Calculated properties

When TaPt2SSe5 (P3m1) is calculated with rVV10, the lattice parameter a is 3.690 Å, the length of lattice vector c is 16.93 Å, the mass density is 8.299 g cm⁻³ and the mean nearest-neighbour (NN) spacing is 2.563 Å.

When monoclinic CuAuK2Te2 (C2/m) is calculated with HSE06, the mass density is 4.433 g cm⁻³, the mean nearest-neighbour (NN) spacing is 2.870 Å, the lattice parameter a is 16.01 Å, the lattice parameter b is 5.178 Å, the length of lattice vector c is 5.368 Å and the conventional unit cell angle β is 89.99 degrees.

We ran r²SCAN on Zn3CdGa2N2O4 (P1) (-0.75% uniaxial strain along [100]) and found that its electron effective mass is 0.16 m_0.

We ran WC on RuFe2ZnC (P4/mmm) (+3.6% uniaxial strain along [001]) and found that its V/N is 12 A^3/atom.

When monoclinic Ta2GaInO8 (Cm) is calculated with HSE06, the mass density is 6.987 g cm⁻³, the mean nearest-neighbour (NN) spacing is 1.916 Å, the lattice parameter a is 12.93 Å, the lattice parameter b is 3.839 Å, the length of lattice vector c is 6.774 Å and the conventional unit cell angle β is 107.5 degrees.

We ran PBEsol on FeSi2 (Cmce) (+3% biaxial strain in the (100) plane, other dimensions held) and found that its harmonic mean of the directional hole effective masses is 0.251 m_0, its strain energy Es is 32.79 meV/atom and its mean in-plane stress σ∥ (positive = tensile) is 13.37 GPa. Experimentally, unstrained FeSi2 (Cmce) has a hole mass of 0.9 m_e (multi-band fit to Udono's measured conductivity).

When trigonal FeBaSbO6 (P312) (spins alternating (10-11) planes) is calculated with r²SCAN, the maximum local spin moment is 2.539 Bohr magnetons and the E − EFM (reference started ferromagnetic) is -7.97 meV per Fe atom.

We ran vdW-DF3-opt2 on MgHg2S2Se (I4mm) and found that its V/N is 21 A^3/atom.